Simulation summary

* TaN in P-6m2, in the WN lattice: DFT (PBEsol) elastic constant C33 953.3 GPa, elastic constant C44 301.1 GPa
* CoAl3 in P4/mmm: DFT (PBE) elastic constant C33 148.2 GPa, elastic constant C44 7.28 GPa, Poisson's ratio (Voigt–Reuss–Hill average) 0.378
* InGaAlN3 in P3m1: DFT (PBEsol) elastic constant C33 360.4 GPa, elastic constant C44 66.85 GPa, Poisson's ratio (Voigt–Reuss–Hill average) 0.289, HV (empirical estimate) 12.44 GPa, speed of sound (longitudinal, polycrystalline) 7.002 km/s, polycrystalline shear wave velocity 3.811 km/s
* GaAlP2 in P-4m2, in the GaAlAs2 lattice: DFT (PBEsol) elastic constant C33 93.66 GPa, elastic constant C44 53.54 GPa
* wurtzite AlN in P63mc: DFT (PBEsol) elastic constant C33 357.5 GPa, elastic constant C44 110.8 GPa, Poisson's ratio (Voigt–Reuss–Hill average) 0.253, HV (empirical estimate) 18.01 GPa, speed of sound (longitudinal, polycrystalline) 10.54 km/s, polycrystalline shear wave velocity 6.059 km/s; vs expt.: C33 = 395 GPa (wurtzite), C44 = 124 GPa (wurtzite), Poisson's ratio = 0.24 (ceramic, 298 K, hot-pressed), Knoop hardness = 12 GPa (295 K), longitudinal speed of sound = 10.45 km/s (ceramic, sintered, 4-6 um grains, 1-2% voids), transverse speed of sound = 6333 m/s (wurtzite)
* GaAl2Sb3 in P3m1: DFT-LDA elastic constant C33 112.0 GPa, elastic constant C44 29.25 GPa, Poisson's ratio (Voigt–Reuss–Hill average) 0.255, HV (empirical estimate) 4.983 GPa, speed of sound (longitudinal, polycrystalline) 4.574 km/s, polycrystalline shear wave velocity 2.622 km/s
* In3AlO6 in R3: DFT (PBE) elastic constant C33 229.2 GPa, elastic constant C44 65.64 GPa, Poisson's ratio (Voigt–Reuss–Hill average) 0.307, speed of sound (longitudinal, polycrystalline) 6.328 km/s, polycrystalline shear wave velocity 3.339 km/s, Debye temperature from elastic constants 485.9 K
* beta-Si3N4 in P63/m, started as P63: DFT (PBEsol) elastic constant C33 533.7 GPa, elastic constant C44 96.89 GPa, energy relative to the P63/m phase -0.02 meV/atom; vs expt.: C33 = 600 GPa (β), C44 = 120 GPa (β, single crystal, single-crystal grains in sintered ceramic)
* γ-InSe: PBE+D3(BJ) elastic constant C33 34.58 GPa, elastic constant C44 10.48 GPa, Poisson's ratio (Voigt–Reuss–Hill average) 0.267; vs expt.: C33 = 36 GPa
* AlB2-type TiB2 in P6/mmm: DFT-LDA elastic constant C33 495.1 GPa, elastic constant C44 286.2 GPa, Poisson's ratio (Voigt–Reuss–Hill average) 0.127, speed of sound (longitudinal, polycrystalline) 11.79 km/s, polycrystalline shear wave velocity 7.706 km/s, Debye temperature from elastic constants 1246 K; vs expt.: C33 = 440 GPa (single crystal), C44 = 250 GPa (single crystal), Poisson's ratio = 0.11 (polycrystal), longitudinal speed of sound = 10.79 km/s (ceramic, sample density 4.36 g/cm3), transverse speed of sound = 7.53 km/s (polycrystal, 293 K, evaluation of measured elastic moduli), Debye temperature = 1217 K (from elastic constants, resonant ultrasound spectroscopy)
* Na2TaNbO6 in P4/mmm: DFT-LDA elastic constant C33 484.0 GPa, elastic constant C44 77.26 GPa, Poisson's ratio (Voigt–Reuss–Hill average) 0.270, speed of sound (longitudinal, polycrystalline) 7.980 km/s, polycrystalline shear wave velocity 4.477 km/s, Debye temperature from elastic constants 648.0 K
* CaAg2GeO4 in I-42m: DFT (PBEsol) elastic constant C33 101.7 GPa, elastic constant C44 3.98 GPa, Poisson's ratio (Voigt–Reuss–Hill average) 0.456, speed of sound (longitudinal, polycrystalline) 4.431 km/s, polycrystalline shear wave velocity 1.261 km/s, Debye temperature from elastic constants 173.4 K
* TiO2 in P42/mnm, in the SnO2 lattice: DFT (PBEsol) elastic constant C33 235.7 GPa, elastic constant C44 83.84 GPa, Poisson's ratio (Voigt–Reuss–Hill average) 0.171, speed of sound (longitudinal, polycrystalline) 7.190 km/s, polycrystalline shear wave velocity 4.529 km/s, Debye temperature from elastic constants 644.4 K; vs expt.: unstrained TiO2 (rutile, P42/mnm): C33 = 460 GPa (single crystal), C44 = 125 GPa (single crystal, 293 K), Poisson's ratio = 0.27 (ceramic, fully dense), longitudinal speed of sound = 9.2 km/s (polycrystal), transverse speed of sound = 5.14 km/s (polycrystal), Debye temperature = 760 K
* PbCdSe2 in R-3m: DFT (PBEsol) elastic constant C33 86.62 GPa, elastic constant C44 30.34 GPa, Poisson's ratio (Voigt–Reuss–Hill average) 0.325, speed of sound (longitudinal, polycrystalline) 3.489 km/s, polycrystalline shear wave velocity 1.777 km/s, Debye temperature from elastic constants 202.0 K
* ScCu2GaO4 in P-3m1: r2SCAN meta-GGA elastic constant C33 450.2 GPa, elastic constant C44 25.71 GPa, Poisson's ratio (Voigt–Reuss–Hill average) 0.347, speed of sound (longitudinal, polycrystalline) 6.552 km/s, polycrystalline shear wave velocity 3.173 km/s, Debye temperature from elastic constants 466.3 K
* Ba2InTaO6 in P4/mmm: DFT (PBE) elastic constant C33 204.4 GPa, elastic constant C44 70.11 GPa, Poisson's ratio (Voigt–Reuss–Hill average) 0.256, speed of sound (longitudinal, polycrystalline) 5.679 km/s, polycrystalline shear wave velocity 3.252 km/s, Debye temperature from elastic constants 438.0 K
* Ge3C in R3m: GFN1-xTB (tight binding) elastic constant C33 197.4 GPa, elastic constant C44 38.02 GPa, Poisson's ratio (Voigt–Reuss–Hill average) 0.360, HV (empirical estimate) 4.367 GPa, speed of sound (longitudinal, polycrystalline) 5.072 km/s, polycrystalline shear wave velocity 2.374 km/s
* SiGe in P-3m1: r2SCAN meta-GGA elastic constant C33 194.8 GPa, elastic constant C44 52.63 GPa, Poisson's ratio (Voigt–Reuss–Hill average) 0.204, HV (empirical estimate) 9.445 GPa, speed of sound (longitudinal, polycrystalline) 6.570 km/s, polycrystalline shear wave velocity 4.004 km/s
* 2H-CuGaO2 in P63/mmc: DFT-LDA elastic constant C33 524.8 GPa, elastic constant C44 20.47 GPa, Poisson's ratio (Voigt–Reuss–Hill average) 0.357, speed of sound (longitudinal, polycrystalline) 6.184 km/s, polycrystalline shear wave velocity 2.917 km/s, Debye temperature from elastic constants 444.0 K
* 1T-HfS2 in P-3m1: PBE+D3(BJ) elastic constant C33 43.18 GPa, elastic constant C44 12.07 GPa, Poisson's ratio (Voigt–Reuss–Hill average) 0.209
* InAl2Sb3 in P3m1: DFT (PBE) elastic constant C33 89.17 GPa, elastic constant C44 22.44 GPa, Poisson's ratio (Voigt–Reuss–Hill average) 0.262, HV (empirical estimate) 3.839 GPa, speed of sound (longitudinal, polycrystalline) 4.145 km/s, polycrystalline shear wave velocity 2.353 km/s
* wurtzite AlP in P63mc: RPBE+D3 elastic constant C33 181.0 GPa, elastic constant C44 37.11 GPa
* HfB2 in P6/mmm, in the AlB2 lattice: r2SCAN meta-GGA elastic constant C33 773.2 GPa, elastic constant C44 436.2 GPa, Poisson's ratio (Voigt–Reuss–Hill average) 0.181, speed of sound (longitudinal, polycrystalline) 8.563 km/s, polycrystalline shear wave velocity 5.346 km/s, Debye temperature from elastic constants 861.5 K; vs expt.: unstrained HfB2 (AlB2 type, P6/mmm): Poisson's ratio = 0.12; unstrained HfB2 (P6/mmm): Debye temperature = 550 K
* Zn2SeTe in P3m1: DFT (PBEsol) elastic constant C33 110.6 GPa, elastic constant C44 20.86 GPa, Poisson's ratio (Voigt–Reuss–Hill average) 0.305, speed of sound (longitudinal, polycrystalline) 4.014 km/s, polycrystalline shear wave velocity 2.126 km/s, Debye temperature from elastic constants 241.4 K